calcium fluoride (CaF₂) [Fm3̄m, cubic] (under biaxial strain of -3% in the (001) plane) was studied in PET-MAD-S 1.6 (machine-learned potential), where its volume equals 12.9 Å³ per atom. In the lab, unstrained CaF2 (Fm-3m) shows a volume of 13.59 Å³/atom (298 K, diffraction).

HfNi₂Si₂ [I4/mmm, tetragonal] was studied in LDA, where its formation energy equals -0.84 eV per atom.

Within PBEsol, hcp silver (+1% (0001) biaxial strain, out-of-plane dimension fixed) is found to have a density of states within about 0.2 eV of the Fermi level of 0.292 states/eV per atom, a mean Fermi velocity of 12.84 10⁵ m/s, a Drude plasma energy (mean over directions) of 8.954 eV, a Drude plasma energy (in the basal plane) of 8.925 eV, a Drude plasma energy (along c) of 9.010 eV and a resistivity times mean free path, ρλ (mean over directions) of 8.315 10⁻¹⁶ Ω m². Experiment gives unstrained Ag (Fm-3m) a plasma energy of 9.2 eV (Drude plasma energy), a plasma energy of 9.2 eV (optical constants) and a plasma energy of 9.1 eV (300 K, infrared Drude fit).

calcium cyanamide (CaCN₂) [R3̄m, rhombohedral] was studied in PBEsol, where its elastic constant C33 equals 211.1 GPa, its elastic constant C44 equals 6.50 GPa and its Poisson's ratio (Hill average) equals 0.382.

Within r2SCAN, ScGaN2 [P3m1] (+1% biaxial strain in the (0001) plane) is found to have a mean electron effective mass of 0.21 electron masses.

Within PBE, BaFBr [P4/nmm] (on the lattice of BaFCl) is found to have a mean electron effective mass of 0.51 electron masses.

Within PBEsol, VNbC [I4̄m2, tetragonal] is found to have a density of 6.830 g/cm³, a mean distance to the nearest neighbour of 2.024 Å, a lattice constant a of 4.235 Å, a lattice constant c of 8.451 Å and a mean distance from the Nb site to its 3 nearest neighbours of 2.099 Å.

rock-salt zirconium carbide [Fm3̄m, cubic] was studied in MACE-MPA-0 (machine-learned potential), where its formation energy equals -0.88 eV per atom. In experiments on it, the formation enthalpy is -188 kJ/mol (298 K).

Within PBE, hexagonal nickel(II) sulfide is found to have an elastic constant C33 of 210.9 GPa, an elastic constant C44 of 13.48 GPa, a Poisson's ratio (Hill average) of 0.421, a longitudinal speed of sound in a polycrystal of 5.480 km/s, a transverse speed of sound in a polycrystal of 2.027 km/s and an elastic Debye temperature of 287.9 K. In the lab, it shows a Debye temperature of 373 K (calorimetric, low-temperature heat capacity).

B₃N₂P [I4̄m2, tetragonal] was studied in HSE06@PBE, where its theoretical smallest direct gap equals 2.502 eV.

La2O2Se [P-3m1] was studied in BLYP, where its volume equals 21.9 Å³ per atom. Measurements on it find a volume of 20.44 Å³/atom (diffraction).

rock-salt magnesium sulfide (+1% [001] uniaxial strain) was studied in PBEsol on HSE06 bands + SOC, where its electron mobility at 300 K (mean over directions) equals 136.8 cm²/(V s), its electron mobility at 300 K (along the stress) equals 146.2 cm²/(V s) and its electron mobility at 300 K (across the stress, on average) equals 132.1 cm²/(V s).

V₃MoAl₂N₂ [P3m1, trigonal] was studied in WC (remark: doubtful: it includes the strain energy of another functional's geometry), where its formation energy equals -0.75 eV per atom.

Within LAK, Al₂PSb [P4̄m2, tetragonal] (-0.75% [001] uniaxial strain) is found to have a volume of 25.3 Å³ per atom.

Within GFN1-xTB (tight binding), fcc palladium (+2.25% (001) biaxial strain, out-of-plane dimension fixed) is found to have an energy relative to the unstrained cell of 15.29 meV/atom and a mean in-plane stress, positive in tension of 5.995 GPa.

fluorite cadmium fluoride (with the lattice vectors of CaF₂) was studied in PBEsol, where its mean electron effective mass equals 0.37 electron masses. Experimentally, unstrained CdF2 (Fm-3m) has an electron mass of 0.4 m_e.

Within r2SCAN+D3(BJ), InGaAlP3 [P3m1] (+2.4% uniaxial strain along [0001]) is found to have a volume of 22.2 Å³ per atom.

TaNbN₂ [Pmm2, orthorhombic] was studied in PBE, where its density of states within about 0.2 eV of the Fermi level equals 0.059 states/eV per atom.

molybdenum diphosphide (MoP₂) [P6/mmm, hexagonal] was studied in r2SCAN, where its density equals 6.315 g/cm³, its mean distance to the nearest neighbour equals 2.482 Å, its lattice constant a equals 4.059 Å, its lattice constant c equals 2.910 Å and its mean distance from the P site to its 3 nearest neighbours equals 2.343 Å.

Rb2PtC2 [P-3m1] was studied in PET-OMAD-S (machine-learned potential), where its volume equals 25.6 Å³ per atom. In the lab, Rb2PtC2 (P-3m1) shows a volume of 26.08 Å³/atom (diffraction).

Within PBEsol, WGeV [I4mm, tetragonal] is found to have a density of 11.96 g/cm³, a mean distance to the nearest neighbour of 2.638 Å, a lattice constant a of 3.210 Å, a lattice constant c of 8.286 Å and a mean distance from the V site to its 10 nearest neighbours of 2.672 Å.

zinc-blende ZnS [F-43m] (+1% uniaxial strain along [111], other dimensions held) was studied in PET-MAD-S 1.6 (machine-learned potential), where its energy relative to the unstrained cell equals 0.825 meV/atom and its uniaxial stress, positive in tension equals 1.350 GPa.

Within PBE, AlB₂N₂P [I4̄m2, tetragonal] is found to have a theoretical smallest direct gap of 1.203 eV.

Within PBE, zinc-blende gallium phosphide [F4̄3m, cubic] (-2.25% (001) biaxial strain, out-of-plane dimension fixed) is found to have a mean electron effective mass of 0.32 electron masses. Experiment gives GaP (F-43m) an electron mass of 0.25 m_e (n-type, cyclotron mass, B along [100], pulsed-field cyclotron resonance).

β-lithium antimonide (-2.25% [111] uniaxial strain) was studied in r2SCAN, where its energy relative to the unstrained cell equals 4.020 meV/atom and its uniaxial stress, positive in tension equals -2.605 GPa.

Within rSCAN, Al₂AsSb [P4̄m2, tetragonal] (under biaxial strain of +1% in the (001) plane) is found to have a theoretical smallest direct gap of 1.024 eV.

Within r2SCAN, TaVN₂ [P6̄m2, hexagonal] is found to have a bulk modulus of 345 GPa.

La₄SbP₃ [Pm3̄m, cubic] was studied in PET-OMAD-S (machine-learned potential), where its transverse speed of sound in a polycrystal equals 1.766 km/s and its elastic Debye temperature equals 194.1 K.

Within r2SCAN, VFe₂Cd [Fm3̄m, cubic] (remark: doubtful: it includes the strain energy of another functional's geometry) is found to have a formation energy of 0.37 eV per atom.

Within PBEsol, CsNaCl₂ [P4/mmm, tetragonal] is found to have a density of 2.749 g/cm³, a mean distance to the nearest neighbour of 3.244 Å, a mean distance from Na to its 6 nearest neighbours of 3.247 Å and a mean distance from Cs to its 6 nearest neighbours of 3.247 Å.

Within PBEsol, MgBeSe₂ [P3m1, trigonal] is found to have a theoretical band gap of 2.55 eV.

NaTaN₂ [R3̄m, rhombohedral] was studied in LDA, where its hole mass (harmonic mean over directions) equals 0.340 m_e.